Simulation summary

Formula	Symmetry	Case	Method	Remark	V/N [Å^3/atom]	observed
orthorhombic Nb2PtAl3	#65	-	hybrid DFT (HSE06)	-	15.8	-
tetragonal LaVO4	I41/amd	-	OFR2	-	14.9	LaVO4 (P21/c): volume = 13.90 Å³/atom (293 K, diffraction)
tetragonal NbMo5W2	#115	-	DFT (PBEsol)	-	15.9	-
tetragonal Y3GaAlN5	#107	-	hybrid DFT (HSE06)	-	12.9	-
tetragonal Si2CGe	#115	at 10 gigapascals	GFN1-xTB (tight binding)	-	15.2	-
rhombohedral AuMnS2	#166	-	hybrid DFT (HSE06)	doubtful: it relaxed to a cell whose proportions differ from the given one's by over 8%	20.8	-
tetragonal In4SnSb	#99	-	vdW-DF	-	32.7	-
monoclinic HgAsP	#8	-	r²SCAN+D3(BJ)	-	24.7	-
tetragonal SrYIn4	#119	-	OFR2	-	28.7	-
CuSnAs2	I-42d	-	optPBE-vdW	-	25.2	-
FrFeF6	R-3m	-	hybrid DFT (HSE06)	doubtful: two programs disagree under PBEsol	19.2	-
trigonal Hf2Ru3Sn	#164	-	DFT (PBEsol)	-	16.3	-
tetragonal RuRhPt4Al6	#139	-	HISS	-	13.9	-
triclinic CaAgGaSe2S	#1	-	DFT (r2SCAN)	-	24.4	-
orthorhombic MoP2 (molybdenum diphosphide)	#36	ε_[100] = -0.5%, uniaxial	hybrid DFT (HSE06)	-	14.4	-
tetragonal Ir3In2Al	#123	(001) biaxial strain, ε = +1.2%	r²SCAN+SOC	-	15.8	-
orthorhombic Pd3Cu5	#65	ε_[001] = +1.6%, uniaxial	HSEsol	doubtful: it relaxed to a cell whose proportions differ from the given one's by over 8%	12.7	-
CaMg3H4N4	P2	-	r²SCAN+rVV10	-	10.4	-
LiO	P-6m2	at 8 GPa	PET-OMAD-S (machine-learned potential)	-	7.5	LiO (P63/mmc) at ambient pressure: volume = 8.47 Å³/atom (diffraction)
tetragonal Sr2IrH5	#107	-	hybrid DFT (HSE06)	-	13.9	-
Mg5ZnTe2SSe3	P1	-	AM05	-	27.2	-
Sc2C	P-3m1	-	WC	-	17.6	-
monoclinic Ba2SrCu3O6	#12	(100) biaxial strain, ε = +1.6%	DFT (r2SCAN)	-	14.7	-
orthorhombic Hf2V2CN3	#65	-	DFT-LDA	-	10.1	-
rhombohedral CsLi2As	#166	-	MACE-MPA-0 (machine-learned potential)	-	28.1	-
orthorhombic Cu2CdSiS2Se2	#42	at 1 gigapascals	DFT-LDA	-	19.4	-
hexagonal TiPt2Ga	#194	-	mBEEF	-	15.6	-
monoclinic Nb3Mo2WB6	#5	-	HISS	-	10.6	-
tetragonal RuCu8	#139	-	N12	-	11.9	-
hexagonal zinc metatitanate	-	ε_[0001] = +1.5%, uniaxial	rigid-ion Morse (force field)	-	10.5	-
Ti3Al5	Fmm2	-	SCAN	-	16.2	-
tetragonal CuPt4	#87	(001) biaxial strain, ε = +1.6%	r²SCAN+SOC	-	14.7	-